Calculated properties

hcp Fe (P63/mmc), +2.25% biaxial strain in the (10-10) plane | PBE (remark: doubtful) | D(E) averaged from about 0.2 eV below to about 0.2 eV above E_F 1.369 states/eV per atom | average band velocity magnitude at E_F 3.418 10⁵ m/s | strain energy 18.39 meV atom⁻¹ | mean biaxial stress (tension positive) 12.55 GPa
monoclinic Cd₄Hg₄S₇Se (Pm), (001) biaxial strain, ε = -0.5% | RPBE | strain energy 0.312 meV atom⁻¹ | mean biaxial stress (tension positive) -0.365 GPa
Be3ZnS2Se2 (P3m1) | mBJ | conduction-band effective mass 0.51 m0
cubic GaAlO₃ (Pm3̄m) | r2SCAN | formation energy per atom -1.7 eV per atom
monoclinic ordered Sc₀.₈Al₀.₂N (C2/m), (010) biaxial strain, ε = -1.5% | PET-OMAD-S (machine-learned potential) | strain energy 7.330 meV atom⁻¹ | mean biaxial stress (tension positive) -7.530 GPa
MgHfO3 (Cmce) | MACE-MPA-0 (machine-learned potential) | Hill-averaged shear modulus G_H 71.00 GPa | isotropic Young's modulus in the Voigt–Reuss–Hill (VRH) scheme 178.0 GPa | Poisson's ratio ν_H in the Hill approximation 0.253 | longitudinal wave velocity of the polycrystalline aggregate 5.661 km/s | polycrystalline shear wave velocity 3.255 km/s | Debye temperature (elastic) 464.6 K
MgCd2ZnTe4 (Pm), at 1.5 GPa | PET-OMAD-S (machine-learned potential) | cell volume per atom 31 Å^3/atom
Tl2CdGeTe4 (I-42m) | PET-MAD-S 1.6 (machine-learned potential) | cell volume per atom 33 Å^3/atom [observed: volume = 31.08 Å³/atom (175 K, diffraction)]
cubic Ni₃Sb₄O₆F₆ (I4̄3m) | PBE+U | maximum spin magnetic moment on a single atom 1.830 Bohr magnetons
trigonal GaAlNAs (P3m1), +2.4% axial strain along [112̄0] at fixed cross-section | PBEsol | calculated band gap 0.0 eV
Au7Ag (Pmmm), +0.75% uniaxial strain along [001] | EAM (force field) | strain energy 0.133 meV atom⁻¹ | uniaxial stress (+ tensile, − compressive) 0.340 GPa
trigonal Al₂GaP₂As (P3m1) | PET-MAD-S 1.6 (machine-learned potential) | cell volume per atom 21 Å^3/atom